DFT results

AlCu in P63/mmc was studied in MACE-MPA-0 (machine-learned potential), where its V/N equals 15.6 Å³ per atom. As measured, AlCu (C2/m) has a volume of 14.03 Å³/atom (diffraction).

MgCdZn2O4 in Pm was studied in optB88-vdW, where its V/N equals 13.2 Å³ per atom.